MACE-MPA-0+D3(BJ) (machine-learned potential) predicts that ordered In0.5Al0.5S0.25Te0.75 in P3m1, trigonal (+1% biaxial strain in the (0001) plane) has an average volume per atom of 31.3 Å^3/atom.
EAM (force field) gives Al3Co3W2 in P4mm, tetragonal (remark: doubtful: it relaxed to a cell whose proportions differ from the given one's by over 8%) an average volume per atom of 14.7 Å^3/atom.
PET-MAD-S 1.6 (machine-learned potential) predicts that Al4GeSb2Se in I-42m, tetragonal has an average volume per atom of 26.5 Å^3/atom.
GGA-PBEsol gives Ge6Se5Te in C2/m (-3% biaxial strain in the (010) plane) an average volume per atom of 21.2 Å^3/atom.
In the lab, C4H10F4GeS2 (P21/c) shows a volume of 10.28 Å³/atom (120 K, diffraction). DFT-LDA gives C4H10F4GeS2 in P2_1/c, monoclinic an average volume per atom of 9.2 Å^3/atom.
Measurements on NbKO3 (Amm2) at ambient pressure find a volume of 12.94 Å³/atom (diffraction). HSE predicts that orthorhombic perovskite NbKO3 (at 7.5 GPa) has an average volume per atom of 12.3 Å^3/atom.
HISS gives Sc4Sb2BiP in P-3m1, trigonal an average volume per atom of 24.0 Å^3/atom.
GGA-PBEsol gives BiSc2LiO6 in R3, rhombohedral (R3 order with 12% unlike pairs) an average volume per atom of 12.2 Å^3/atom.